Simulation summary

We ran r2SCAN+rVV10 on YAB (YAl₃(BO₃)₄) and found that its enthalpy of formation is -3.13 eV/atom. We ran B3LYP on orthorhombic LuNiSi₃ (#65) and found that its mean atomic volume is 16.2 Å³/atom. We ran hybrid DFT (HSE06) on o-LiBH₄ and found that its enthalpy of formation is -0.36 eV/atom. Experimentally, LiBH4 (Pnma) has a formation enthalpy of -190.8 kJ/mol, or -0.3296 eV/atom (298 K). We ran PBE+U on Cr2O3 (R-3c) and found that its bulk elastic modulus is 205 GPa. As measured, it has a bulk modulus of 224 GPa (corundum). When Cs2MgGe3Se8 (P212121) is calculated with vdW-DF3-opt2, the lattice parameter a is 7.653 Å, the unit-cell parameter b is 12.434 Å and the length of lattice vector c is 17.877 Å. When it is measured, a = 7.663, b = 12.724, c = 17.772 Å (293 K, diffraction, on the paper's own axes). When ZrSi2 (Cmcm) is calculated with rev-vdW-DF2, the shear modulus (isotropic average) is 97.0 GPa, the isotropic Young's modulus is 232 GPa, the isotropic transverse contraction ratio is 0.197, the elastic stiffness coefficient c11 is 238 GPa, the elastic stiffness coefficient c12 is 77.6 GPa and the elastic stiffness coefficient c13 is 87.9 GPa. Experiment gives ZrSi2 (Cmcm) a Young's modulus of 270 GPa (orthorhombic) and a Poisson's ratio of 0.22. We ran DFT (r2SCAN) on SrAuSi3 (I4mm) and found that its lattice parameter a is 4.429 Å and its length of lattice vector c is 9.888 Å. In experiments on SrAuSi3 (I4mm), a = 4.409, c = 9.947 Å. We ran PET-MAD, harmonic, on a structure that the potential relaxed and DFT didn't on hexagonal Be (#194) (remark: without LO-TO splitting) and found that its highest Γ-point phonon frequency is 658 cm-1.